Computed values

With Stillinger-Weber (force field), we obtain for Hg3S2Te in Imm2 a volume of 27.6 Å³/atom.
With SCAN+rVV10, we obtain for wurtzite CdO in P63mc a volume of 16.3 Å³/atom. When CdO (Fm-3m) is measured, the volume is 12.94 Å³/atom (diffraction).
With Stillinger-Weber (force field), we obtain for ordered HgSe0.75Te0.25 in Cm a volume of 29.5 Å³/atom.
Calculations on silver astatide in F-43m with HSE06 yield a volume of 39.3 Å³/atom.
With HSE06, we obtain for silver bismuthate in C2/m a volume of 15.6 Å³/atom. When AgBiO3 (R-3) is measured, the volume is 14.81 Å³/atom (diffraction).
With PBEsol, we obtain for ScGa2AlN4 in Amm2 (+0.75% uniaxial strain along [100]) a volume of 11.9 Å³/atom.
Calculations on B2AsSb in R3m (+1.6% biaxial strain in the (0001) plane) with PBEsol+D3 yield a volume of 15.9 Å³/atom.
Calculations on NaAl2S3I in Cm (under biaxial strain of -1.5% in the (001) plane) with MACE-MPA-0 (machine-learned potential) yield a volume of 26.4 Å³/atom.